monoclinic W3Mo (space group P2/m) by SevenNet-0 (machine-learned potential) -> atomic volume 16.2 Å3/atom
hexagonal In2SbBr (space group P-6m2), P = 1 GPa by PBE+D3(BJ) -> atomic volume 28.8 Å3/atom
W4S3Se4Te (space group Cm), -1.6% uniaxial strain along [010] by PET-OMAD-S+D3(BJ) (machine-learned potential) -> atomic volume 18.4 Å3/atom
monoclinic MnNa2O3 (space group C2/m) by PBEsol (remark: not the ground state) -> atomic volume 10.3 Å3/atom
tetragonal GeBiSbTe4 (space group I-4m2), P = 1 GPa by PW91 -> atomic volume 33.2 Å3/atom
zinc-blende CdTe (space group F-43m), +3.6% uniaxial strain along [001] by PBEsol -> atomic volume 34.1 Å3/atom; vs lab value: unstrained CdTe (F-43m): volume = 34.01 Å³/atom (diffraction)
HfNbN2 (space group Ama2) by PBE -> atomic volume 11.2 Å3/atom
tetragonal HgCdS2 (space group P-4m2) by PBE -> atomic volume 26.6 Å3/atom
tetragonal NiW (space group P4/mmm), (001) biaxial strain, ε = -1.6% by LDA -> atomic volume 12.5 Å3/atom
tetragonal AlFeBi2O6 (space group P4/mmm), P = 1.5 GPa by PBEsol -> atomic volume 10.6 Å3/atom
hexagonal WS2 (space group P6_3/mmc) by PBE+D3(BJ) -> atomic volume 17.4 Å3/atom; vs lab value: volume = 17.68 Å³/atom (diffraction)
orthorhombic FeCaOS (space group Cmc2_1), P = 2 GPa by MACE-MPA-0 (machine-learned potential) (remark: doubtful: it relaxed to a cell whose proportions differ from the given one's by over 8%) -> atomic volume 17.7 Å3/atom; vs lab value: FeCaOS (P63mc) at ambient pressure: volume = 17.29 Å³/atom (293 K, diffraction)
tetragonal Cd5Se2Te3 (space group I-4m2) by r2SCAN -> atomic volume 32.6 Å3/atom
Al (space group Im-3m), at 2 GPa by PBE -> atomic volume 16.5 Å3/atom; vs lab value: Al (Fm-3m) at ambient pressure: volume = 16.60 Å³/atom (diffraction)
hexagonal Cr2N by PET-OMAD-S (machine-learned potential) -> atomic volume 9.3 Å3/atom; vs lab value: volume = 9.97 Å³/atom (diffraction)
cubic NiMoSi (space group F-43m) by PET-OMat-S (machine-learned potential) -> atomic volume 14.5 Å3/atom
cubic perovskite TiPbO3 by CHGNet 0.3.0 (machine-learned potential) -> atomic volume 12.6 Å3/atom; vs lab value: TiPbO3 (P4mm): volume = 12.63 Å³/atom (diffraction)
SnSi2 (space group Cm) by GFN1-xTB (tight binding) -> atomic volume 24.8 Å3/atom
monoclinic Ni3PdGeSi3 (space group Pm), -1% uniaxial strain parallel to [010] by PBE -> atomic volume 13.3 Å3/atom
orthorhombic CoVSi (space group Pnma), (001) biaxial strain, ε = +0.5% by PET-OMAD-S (machine-learned potential) -> atomic volume 11.7 Å3/atom; vs lab value: unstrained CoVSi (Pnma): volume = 12.23 Å³/atom (293 K, diffraction)
hexagonal Al4SbPS3 (space group P-6m2), P = 2 GPa by PBE -> atomic volume 20.5 Å3/atom
CdHgZn3Te5 (space group Cm), Cm order with 33% unlike pairs by PET-OMAD-S (machine-learned potential) -> atomic volume 30.4 Å3/atom
orthorhombic Al4MoTi (space group Amm2), (010) biaxial strain, ε = +1% by EAM (force field) (remark: doubtful: it relaxed to a cell whose proportions differ from the given one's by over 8%) -> atomic volume 17.3 Å3/atom
hexagonal CuCo (space group P-6m2), (10-10) biaxial strain, ε = -0.8% by MEAM (force field) -> atomic volume 11.5 Å3/atom